Computed values

compound	space group	case	method	remark	result	observed
B3 zinc monoxide	-	(001) biaxial strain, ε = +1.5%	Tersoff (force field)	-	strain energy per atom 2.156 meV per atom; average in-plane normal stress (+ tensile, − compressive) 1.731 GPa	-
InPt5P	P4/mmm, tetragonal	-	optB88-vdW	-	density of states N(E) averaged over approximately EF ± 0.2 eV 0.199 states/eV per atom	-
cadmium carbodiimide (CdCN2)	R-3m, rhombohedral	5 GPa	GGA-PBEsol	-	volume per atom 12 Å³ per atom	CdCN2 (R-3m) at ambient pressure: volume = 13.10 Å³/atom (diffraction)
zinc blende beryllium selenide	-	-	PET-OMAD-S+D3(BJ) (machine-learned potential)	-	lattice thermal conductivity at 300 K, averaged over x, y and z 121.4 W m⁻¹ K⁻¹; directionally averaged lattice thermal conductivity at 300 K without isotope scattering 264.9 W m⁻¹ K⁻¹	-
NiAs-type vanadium monophosphide	-	-	GGA-PBE	-	volume per atom 13 Å³ per atom	volume = 13.62 Å³/atom (diffraction)
AlB2-type ScB2	P6/mmm	-	r2SCAN meta-GGA	-	density of states N(E) averaged over approximately EF ± 0.2 eV 0.281 states/eV per atom; mean Fermi speed 6.308 10⁵ m/s; intraband plasma frequency ωp (isotropic average) 5.589 eV; free-carrier plasma energy in the ab plane 5.713 eV; free-carrier plasma energy in the c direction 5.333 eV; ρ × λ (directional average) 10.52 10⁻¹⁶ Ω m²	-
BaSr2Al3Si3H3	R3	-	GGA-PBEsol	-	volume per atom 19 Å³ per atom	-
rock-salt SrS	Fm-3m	+2.4% uniaxial strain along [111]	r2SCAN meta-GGA	-	volume per atom 28 Å³ per atom	unstrained SrS (Fm-3m): volume = 27.14 Å³/atom (diffraction)
ordered KBr0.25Cl0.75	Pm-3m, cubic	-	GGA-PBEsol	-	volume per atom 32 Å³ per atom	-
Co4GeSi3	R3	-	PET-OMAD-S (machine-learned potential)	-	volume per atom 11 Å³ per atom	-
NaCl-type barium monosulfide	-	(111) biaxial strain, ε = -1.5%	r2SCAN meta-GGA	-	volume per atom 33 Å³ per atom	unstrained BaS (Fm-3m): volume = 32.58 Å³/atom (diffraction)
SiGe	P-6m2	-	r2SCAN meta-GGA	-	formation energy from the elements 0.0 eV atom⁻¹	-
cristobalite-type boron orthophosphate	I-4, tetragonal	-	rev-vdW-DF2	-	volume per atom 10 Å³ per atom	volume = 10.38 Å³/atom (diffraction)
rhombohedral perovskite lanthanum aluminium oxide	-	2 GPa	SCAN	-	volume per atom 11 Å³ per atom	LaAlO3 (R-3c) at ambient pressure: volume = 11.05 Å³/atom (diffraction)
A15 AuTa3	-	-	GGA-PBEsol	-	Poisson's ratio (Voigt–Reuss–Hill average) 0.346; polycrystalline longitudinal elastic wave velocity vl 4.260 km/s; transverse sound velocity vt of the polycrystalline aggregate 2.068 km/s; Debye temperature derived from elastic moduli 267.6 K	-
rock salt scandium monoselenide	-	-	r2SCAN meta-GGA	-	volume per atom 20 Å³ per atom	volume = 20.09 Å³/atom (diffraction)
TiSiC2	P3m1	+2% uniaxial strain along [0001], other dimensions held	GLLB-SC	doubtful	electron effective mass 0.39 m_0	-
RuCoSi2	P4/mmm	-	GGA-PBE	-	density of states N(E) averaged over approximately EF ± 0.2 eV 0.490 states/eV per atom; mean Fermi speed 3.757 10⁵ m/s; polycrystalline shear modulus in the Voigt-Reuss-Hill approximation 77.08 GPa; E_Hill 208.2 GPa; second-order elastic constant C11 351.6 GPa; second-order elastic constant C12 188.1 GPa	-
6H-carborundum	-	(11-20) biaxial strain, ε = +0.8%	GGA-PBEsol	-	strain energy per atom 2.213 meV per atom; average in-plane normal stress (+ tensile, − compressive) 4.296 GPa	-
TiHfCN	P4/mmm, tetragonal	-	GGA-PBE	-	volume per atom 11 Å³ per atom	-
W2TaCu	P4mm, tetragonal	-	EAM (force field)	doubtful: it relaxed to a cell whose proportions differ from the given one's by over 8%	second-order elastic constant C44 113.8 GPa; Poisson's ratio (Voigt–Reuss–Hill average) 0.300; polycrystalline longitudinal elastic wave velocity vl 4.534 km/s; transverse sound velocity vt of the polycrystalline aggregate 2.425 km/s; Debye temperature derived from elastic moduli 323.2 K	-
antifluorite Mg2Sn	Fm-3m	+3% biaxial strain in the (001) plane	optB88-vdW	-	volume per atom 27 Å³ per atom	unstrained Mg2Sn (Fm-3m): volume = 25.73 Å³/atom (diffraction)
BAlN2	P-4m2, tetragonal	-	GGA-PBEsol	-	Debye temperature derived from elastic moduli 1197 K	-
HfSiC2	P3m1, trigonal	uniaxial strain ∥ [1-100]: +1%	GGA-PBEsol	-	minimum optical phonon frequency ω_min at the Γ point (imaginary modes negative) 161.5 cm^-1; lattice thermal conductivity at 300 K, averaged over x, y and z 41.45 W m⁻¹ K⁻¹; κL perpendicular to c at 300 K 47.87 W m⁻¹ K⁻¹; directionally averaged lattice thermal conductivity at 300 K without isotope scattering 42.46 W m⁻¹ K⁻¹	-